DFT results

DFT-r2SCAN run on Nb4CrSi3 in I4/mcm finished: calculated band gap = 0.00 eV
DFT-HSE06 run on CeYbS3 in Cmcm finished: calculated band gap = 1.35 eV [measured: CeYbS3 (Pnma): band gap = 1.3 eV (diffuse reflectance)]